First-principles data

Within DD-RSH-CAM, chlorine substituting for sulfur (site 2 of 3) in Re2S3Te (P-1, no. 2) (1 in 18) is found to have a calculated widest gap near the Fermi level of 1.051 eV, a calculated gap between filled and empty levels of 1.051 eV, a net spin moment of the cell of 1 μB and a largest spin moment on one atom of 0.677 μB. nickel orthosilicate (Fd-3m, no. 227) was studied in HLE16, where its calculated widest gap near the Fermi level equals 1.071 eV and its calculated gap between filled and empty levels equals 1.071 eV. Within HISS, N substituting for O in ReOCl4 (I4) (1 in 5) (remark: doubtful) is found to have a calculated widest gap near the Fermi level of 1.661 eV. Within HSE06, tin substituting for arsenic in Zn2Si2P3As (C2, no. 5) (1 in 4) (remark: doubtful: the moment doesn't fit the electron count, so bands are partly filled on this k-mesh) is found to have a calculated widest gap near the Fermi level of 0.718 eV, a calculated gap between filled and empty levels of 0.000 eV, a net spin moment of the cell of 0.500 μB and a largest spin moment on one atom of 0.150 μB. Measurements on Ga2AlN3 (alloy, P63mc) find a band gap of 4.09 eV (film, photoluminescence peak). Within r2SCAN, a neutral missing nitrogen atom (site 1 of 3) in Ga2AlN3 (Cc, no. 9) (36-atom cell) is found to have a calculated widest gap near the Fermi level of 2.661 eV and a calculated gap between filled and empty levels of 0.000 eV. Within LDA, neutral antisite tellurium on the sulfur sublattice (site 2 of 4) in Mo4S4SeTe3 (Cm, no. 8) (24-atom cell) is found to have a calculated widest gap near the Fermi level of 0.613 eV and a calculated gap between filled and empty levels of 0.613 eV. Within optPBE-vdW, fluorine substituting for nitrogen (site 4 of 8) in ZnN6 (C2, no. 5) (8.33% F) is found to have a calculated widest gap near the Fermi level of 0.830 eV and a calculated gap between filled and empty levels of 0.830 eV. WMo3S2Te6 (Cm, no. 8) was studied in HSE06, where its calculated widest gap near the Fermi level equals 0.948 eV and its calculated gap between filled and empty levels equals 0.948 eV. Within HSE06, KMnF2Cl2 (C2/m, no. 12) (remark: not the ground state) is found to have a calculated widest gap near the Fermi level of 2.805 eV, a calculated gap between filled and empty levels of 2.805 eV and a largest spin moment on one atom of 3.413 μB. Within LDA, K substituting for Cs (next to 2 Cs and 8 I) in Cs3LaI6 (P42/m) (1 in 12) is found to have a calculated widest gap near the Fermi level of 3.213 eV and a calculated gap between filled and empty levels of 3.213 eV. Te substituting for Pb in tetragonal PbTiO3 (P4mm) (1 in 8) was studied in HSE06, where its calculated widest gap near the Fermi level equals 2.432 eV, its calculated gap between filled and empty levels equals 0.271 eV, its net spin moment of the cell equals 2 μB and its largest spin moment on one atom equals 0.288 μB. Te substituting for Sb in Th3Sb4 (I-43d) (1 in 16) was studied in HSE06, where its calculated widest gap near the Fermi level equals 0.209 eV and its calculated gap between filled and empty levels equals 0.000 eV.